Calculated properties

Task: estimate the PBE0@PBE result for Cl-site Se (Se$_{\mathrm{Cl}}$) in orthorhombic LiCl (Immm) (under +1.6% of biaxial strain in the (110) plane, 1 in 16).
Answer: computed widest gap near the Fermi level 4.657 eV, computed gap between filled and empty levels 2.200 eV, net spin moment of the cell 1 μB and largest spin moment on one atom 0.330 μB
Experimentally, undoped LiCl (NaCl structure, Fm-3m) has a band gap of 9.4 eV.

Q: What does r2SCAN give for Ga-site Si (Si$_{\mathrm{Ga}}$) (site 1 of 2) in tetragonal AlGa$_3$P$_4$ (P-42m) (under +2.4% of biaxial strain in the (001) plane, 16.7% Si)?
A: The computed widest gap near the Fermi level is 1.255 eV and the computed gap between filled and empty levels is 0.000 eV.

Q: What does r2SCAN give for an atomically thin sheet of Sn$_3$SSe$_5$?
A: The computed widest gap near the Fermi level is 1.149 eV and the computed gap between filled and empty levels is 1.149 eV.

Q: What does PBEsol+D3(BJ) give for O-site N (N$_{\mathrm{O}}$) (next to 3 Al and 1 Ga) in β-GaAlO$_3$ (C2/m) (8.33% N)?
A: The computed widest gap near the Fermi level is 2.123 eV and the computed gap between filled and empty levels is 0.252 eV.
In experiments on GaAlO3 (alloy, R-3c), the band gap is 6.45 eV (film, XPS energy-loss onset).

Task: estimate the AM05 result for a neutral O vacancy (next to 1 Nb and 1 Sb) in NbSbO5 (Cc) (28-atom cell).
Answer: computed widest gap near the Fermi level 1.582 eV and computed gap between filled and empty levels 1.582 eV

Q: What does HSE06 give for WMoSe2Te2 (P-6m2) (remark: doubtful: the step to a band edge, which was taken from another method's bands, may not hold here)?
A: The computed widest gap near the Fermi level is 1.248 eV and the computed gap between filled and empty levels is 1.248 eV.

Task: estimate the LDA result for monoclinic MgZn$_3$O$_4$ (Cm) (under -2.4% of biaxial strain in the (11-20) plane).
Answer: computed widest gap near the Fermi level 1.357 eV and computed gap between filled and empty levels 1.357 eV
In the lab, MgZn3O4 (alloy, P63mc) shows a band gap of 3.83 eV (film, optical absorption).

Q: What does HSE06 give for neutral Sn on the Zn site (Sn$_{\mathrm{Zn}}$) in a sheet of Sn$_2$ZnO$_3$ (36-atom cell)?
A: The computed widest gap near the Fermi level is 3.377 eV and the computed gap between filled and empty levels is 3.377 eV.

Task: estimate the HSE06 result for O-site N (N$_{\mathrm{O}}$) in orthorhombic LiNbO$_2$ (Cmcm) (under -1% of biaxial strain in the (11-20) plane, 25% N) (remark: doubtful).
Answer: computed widest gap near the Fermi level 1.265 eV, net spin moment of the cell 0.389 μB and largest spin moment on one atom 0.250 μB

Q: What does HSE06@PBE give for a sheet of PbPTe3?
A: The computed widest gap near the Fermi level is 1.659 eV and the computed gap between filled and empty levels is 1.659 eV.

Task: estimate the r2SCAN0 result for Ga-site Zn (Zn$_{\mathrm{Ga}}$) in β-InGaO$_3$ (12.5% Zn).
Answer: computed widest gap near the Fermi level 2.436 eV, computed gap between filled and empty levels 1.669 eV, net spin moment of the cell 1 μB and largest spin moment on one atom 0.604 μB
When undoped InGaO3 (β-Ga2O3 type, C2/m) is measured, the band gap is 3.3 eV (approximate).

Q: What does B3LYP give for neutral In on the Tl site (In$_{\mathrm{Tl}}$) (site 2 of 2) in trigonal TlInN$_2$ (P3m1) (32-atom cell)?
A: The computed widest gap near the Fermi level is 0.650 eV and the computed gap between filled and empty levels is 0.650 eV.

Task: estimate the r2SCAN result for Na3AgO2 (Ibam).
Answer: computed widest gap near the Fermi level 1.530 eV and computed gap between filled and empty levels 1.530 eV

Q: What does PBEsol+D3(BJ) give for O-site N (N$_{\mathrm{O}}$) (next to 3 Mg and 3 Zn) in trigonal Mg$_2$ZnO$_3$ (P-3m1) (1 in 12)?
A: The computed widest gap near the Fermi level is 2.149 eV and the computed gap between filled and empty levels is 0.000 eV.

Task: estimate the HSE06 result for 4H-SiC.
Answer: computed widest gap near the Fermi level 3.148 eV and computed gap between filled and empty levels 3.148 eV
When SiC (P63mc) is measured, the band gap is 3.23 eV (4H, approximate).

Q: What does HSEsol give for a neutral Sb-on-P antisite in Al4PSbAs2 (I-4) (32-atom cell)?
A: The computed widest gap near the Fermi level is 1.596 eV and the computed gap between filled and empty levels is 1.596 eV.

Task: estimate the HSE06@PBE result for Cd5S2Se2Te (I-4m2).
Answer: computed widest gap near the Fermi level 1.237 eV and computed gap between filled and empty levels 1.237 eV

Task: estimate the LDA result for orthorhombic HfSnO$_4$ (Cmmm).
Answer: computed widest gap near the Fermi level 1.813 eV and computed gap between filled and empty levels 1.813 eV

Task: estimate the r2SCAN+D3(BJ) result for Al-site Si (Si$_{\mathrm{Al}}$) in tetragonal BAlN$_2$ (P-4m2) (under -1% of biaxial strain in the (001) plane (on the ordered crystal's own axes), 1 in 8).
Answer: computed widest gap near the Fermi level 3.655 eV and computed gap between filled and empty levels 0.000 eV

Q: What does mBJ give for a neutral Bi vacancy in rhombohedral BiAlO3 (R3c) (40-atom cell)?
A: The computed widest gap near the Fermi level is 4.169 eV and the computed gap between filled and empty levels is 0.000 eV.

Q: What does PBE give for trigonal In$_2$AlN$_3$ (P3m1)?
A: The computed widest gap near the Fermi level is 0.311 eV and the computed gap between filled and empty levels is 0.311 eV.

Task: estimate the LAK result for triclinic SnSiGe$_2$ (P1).
Answer: computed widest gap near the Fermi level 0.383 eV and computed gap between filled and empty levels 0.383 eV

Q: What does PBE0@PBE give for the neutral O vacancy (V$_{\mathrm{O}}$) (site 3 of 4) in trigonal Mg$_4$GeSiO$_8$ (P3m1) (28-atom cell)?
A: The computed widest gap near the Fermi level is 5.345 eV and the computed gap between filled and empty levels is 5.345 eV.

Task: estimate the PBE result for a neutral N vacancy (site 5 of 6) in Ga5InN6 (P3m1) (48-atom cell).
Answer: computed widest gap near the Fermi level 1.032 eV and computed gap between filled and empty levels 0.000 eV

Task: estimate the HSE06@PBE result for trigonal In$_4$Te$_2$SeS (P3m1).
Answer: computed widest gap near the Fermi level 0.688 eV and computed gap between filled and empty levels 0.688 eV

Q: What does HSE03 give for galaxite (MnAl$_2$O$_4$)?
A: The computed widest gap near the Fermi level is 4.383 eV, the computed gap between filled and empty levels is 4.383 eV and the largest spin moment on one atom is 4.494 μB.
Experiment gives MnAl2O4 (Fd-3m) an ordered moment of 3.7 μB (spinel, for Mn, neutron diffraction).

Task: estimate the PBE0@PBE result for a neutral Te-on-S antisite in Zn2STe (P3m1) (36-atom cell).
Answer: computed widest gap near the Fermi level 2.119 eV and computed gap between filled and empty levels 2.119 eV
As measured, undoped ZnS0.5Te0.5 (alloy) has a band gap of 2.36 eV.

Task: estimate the HSE06@PBE result for neutral Zn on the Cd site (Zn$_{\mathrm{Cd}}$) in trigonal CdZn$_3$O$_4$ (P3m1) (32-atom cell).
Answer: computed widest gap near the Fermi level 1.960 eV and computed gap between filled and empty levels 1.960 eV
Experimentally, CdZn3O4 (alloy, P63mc) has a band gap of 2.46 eV (film, near-band-edge luminescence).

Q: What does HSE06 give for the neutral S vacancy (V$_{\mathrm{S}}$) in trigonal MgZnSSe (P3m1) (36-atom cell)?
A: The computed widest gap near the Fermi level is 2.430 eV and the computed gap between filled and empty levels is 2.430 eV.

Task: estimate the PBE+U result for cubic SrTiO$_3$ (Pm-3m).
Answer: computed widest gap near the Fermi level 2.114 eV and computed gap between filled and empty levels 2.114 eV
As measured, it has a band gap of 3.3 eV (perovskite).

Q: What does PBEsol give for S substituting for N (next to 1 Ge and 2 Sn) in Sn3Ge3N8 (P-6) (1 in 16)?
A: The computed widest gap near the Fermi level is 0.508 eV and the computed gap between filled and empty levels is 0.000 eV.

Q: What does SCAN give for neutral Sb on the Te site (Sb$_{\mathrm{Te}}$) (next to 1 Bi and 2 Sb) in a sheet of BiSbSTe$_2$ (20-atom cell)?
A: The computed widest gap near the Fermi level is 0.750 eV and the computed gap between filled and empty levels is 0.000 eV.